NaPa$_{3}$O$_{8}$ (No. 221) was studied in r2SCAN, where its electronic part of the relative permittivity (ε$_{el}$) equals 5.34.
Within r2SCAN, SrPbI$_{4}$ (No. 13) is found to have an electronic part of the relative permittivity (ε$_{el}$) of 4.75.
MgBe4S5 (I-4) was studied in r2SCAN, where its electronic part of the relative permittivity (ε$_{el}$) equals 4.71, its frequency of the lowest Γ-point optical mode equals 187 cm^-1, its highest Γ-point phonon frequency including LO–TO splitting equals 634 cm^-1 and its mean polar phonon frequency equals 428 cm^-1.
Within r2SCAN, GeS (P213) is found to have an electronic part of the relative permittivity (ε$_{el}$) of 9.43. As measured, GeS (Pnma) has an electronic permittivity of 14.8 (along c).
Within r2SCAN, Ca$_{4}$SbAsO (No. 107) is found to have an electronic part of the relative permittivity (ε$_{el}$) of 7.22, a frequency of the lowest Γ-point optical mode of 91 cm^-1, a highest Γ-point phonon frequency including LO–TO splitting of 422 cm^-1 and a mean polar phonon frequency of 137 cm^-1.
KI3Cl2 (P21/m) was studied in r2SCAN, where its electronic part of the relative permittivity (ε$_{el}$) equals 4.01.
lead carbonate (PbCO$_{3}$) (No. 167) was studied in HSE06, where its electronic part of the relative permittivity (ε$_{el}$) equals 3.46, its frequency of the lowest Γ-point optical mode equals -54 cm^-1 and its highest Γ-point phonon frequency including LO–TO splitting equals 1534 cm^-1.
Li2SnTe2 (P-3m1) was studied in r2SCAN, where its electronic part of the relative permittivity (ε$_{el}$) equals 11.86.
BaGa$_{2}$Se$_{4}$ (No. 66) was studied in r2SCAN, where its electronic part of the relative permittivity (ε$_{el}$) equals 5.50.
Within r2SCAN, KSbS$_{2}$ (No. 15) is found to have an electronic part of the relative permittivity (ε$_{el}$) of 5.32.
TiPN3 (Amm2) was studied in r2SCAN, where its electronic part of the relative permittivity (ε$_{el}$) equals 6.73, its frequency of the lowest Γ-point optical mode equals 78 cm^-1 and its highest Γ-point phonon frequency including LO–TO splitting equals 1173 cm^-1.
BiMg$_{2}$VO$_{6}$ (No. 63) was studied in r2SCAN, where its electronic part of the relative permittivity (ε$_{el}$) equals 3.73, its frequency of the lowest Γ-point optical mode equals -26 cm^-1 and its highest Γ-point phonon frequency including LO–TO splitting equals 983 cm^-1.
Li3Br3(ClO2)2 (P2) was studied in r2SCAN, where its electronic part of the relative permittivity (ε$_{el}$) equals 3.15.
LiTmO2 (I41/amd) was studied in r2SCAN, where its electronic part of the relative permittivity (ε$_{el}$) equals 3.51, its frequency of the lowest-lying optical mode equals 120 cm^-1, its highest Γ-point phonon frequency including LO–TO splitting equals 696 cm^-1 and its frequency ω for in-phase motion of lithium and its periodic copies equals 290 cm^-1.
Within HSE06, AgBiTi$_{2}$O$_{6}$ (No. 146) is found to have an electronic part of the relative permittivity (ε$_{el}$) of 5.76, a frequency of the lowest Γ-point optical mode of 65 cm^-1 and a highest Γ-point phonon frequency including LO–TO splitting of 841 cm^-1.
YBi$_{2}$Se$_{4}$Cl (No. 12) was studied in r2SCAN, where its electronic part of the relative permittivity (ε$_{el}$) equals 9.08.
β-uranyl sulfate (No. 14) was studied in r2SCAN, where its electronic part of the relative permittivity (ε$_{el}$) equals 3.24, its frequency of the lowest-lying optical mode equals 29 cm^-1, its highest Γ-point phonon frequency including LO–TO splitting equals 1241 cm^-1 and its negative-permittivity bandwidth in the 770–1250 cm⁻¹ range equals 40 cm^-1.
rock-salt lead telluride was studied in r2SCAN, where its electronic part of the relative permittivity (ε$_{el}$) equals 22.79, its frequency of the lowest Γ-point optical mode equals 18 cm^-1, its highest Γ-point phonon frequency including LO–TO splitting equals 115 cm^-1, its mean Born effective charge Z* of lead equals 5.74 e and its largest principal refractive index equals 4.77. In the lab, it shows an electronic permittivity of 33 (cubic).
magnesium azide (Mg(N$_{3}$)$_{2}$) (No. 58) was studied in r2SCAN, where its electronic part of the relative permittivity (ε$_{el}$) equals 2.62, its frequency of the lowest Γ-point optical mode equals 29 cm^-1 and its highest Γ-point phonon frequency including LO–TO splitting equals 2324 cm^-1.
RbIn(OH)$_{4}$ (No. 5) was studied in r2SCAN, where its electronic part of the relative permittivity (ε$_{el}$) equals 2.73, its frequency of the lowest Γ-point optical mode equals 50 cm^-1 and its highest Γ-point phonon frequency including LO–TO splitting equals 3737 cm^-1.
Within r2SCAN, TlPaO4 (I41/a) is found to have an electronic part of the relative permittivity (ε$_{el}$) of 6.14, a frequency of the lowest-lying optical mode of 37 cm^-1 and a highest Γ-point phonon frequency including LO–TO splitting of 627 cm^-1.
Within r2SCAN, Sc(N$_{3}$)Cl$_{2}$ (No. 2) is found to have an electronic part of the relative permittivity (ε$_{el}$) of 3.74.
Within r2SCAN, Sr$_{5}$(AsO$_{4}$)$_{3}$Cl apatite is found to have an electronic part of the relative permittivity (ε$_{el}$) of 2.98, a frequency of the lowest Γ-point optical mode of 52 cm^-1 and a highest Γ-point phonon frequency including LO–TO splitting of 881 cm^-1.
Within r2SCAN, thorium nitride fluoride (ThNF) (No. 166) is found to have an electronic part of the relative permittivity (ε$_{el}$) of 4.94.